Calculated properties

| Formula | Space group | System | Method | Volume per atom [Å³ per atom] | observed |
|---|---|---|---|---|---|
| monoclinic Y2ScAlN4 (yttrium scandium aluminum nitride) | C2/m, #12 | +1% uniaxial strain along [010] | LDA | 12 | - |
| hexagonal zinc telluride | P6422, #181 | - | PBEsol | 25 | ZnTe (F-43m): volume = 28.22 Å³/atom (diffraction) |
| tetragonal intermetallic Nb5CoZn4 | P4/mmm, #123 | - | PET-OMat-S (machine-learned potential) | 16 | - |
| triclinic C3H5N9 | P-1, #2 | +2% biaxial strain in the (001) plane | rVV10 | 10 | unstrained C3H5N9 (P-1): volume = 9.92 Å³/atom (150 K, diffraction) |
| NiAs-type vanadium(II) sulfide | - | at 5 GPa | SevenNet-l3i5 (machine-learned potential) | 13 | VS (P63/mmc) at ambient pressure: volume = 14.21 Å³/atom (diffraction) |
| triclinic C5H10N2NiO8 | P-1, #2 | at 4 GPa | r2SCAN+rVV10 | 8 | C5H10N2NiO8 (P-1) at ambient pressure: volume = 9.37 Å³/atom (200 K, diffraction) |
| monoclinic Pd3TaTeSe7 | Pm, #6 | - | HSE06+D3(BJ) | 20 | - |
| Rh3MnAs4 | Pm | - | HSE06 | 16 | - |
| NiCuAl2 | Cmme | - | N12 | 12 | - |
| Sn3Pb3STe5 | Cm | -1.6% biaxial strain in the (001) plane | r2SCAN | 32 | - |
| orpiment (As2S3) | P21/c | -2% biaxial strain in the (010) plane | rev-vdW-DF2 | 22 | unstrained As2S3 (P21/c): volume = 23.38 Å³/atom (diffraction) |
| A15 Nb3Sn | Pm-3n | +0.8% uniaxial strain along [001] | MACE-MPA-0 (machine-learned potential) | 19 | unstrained Nb3Sn (Pm-3n): volume = 18.33 Å³/atom (diffraction) |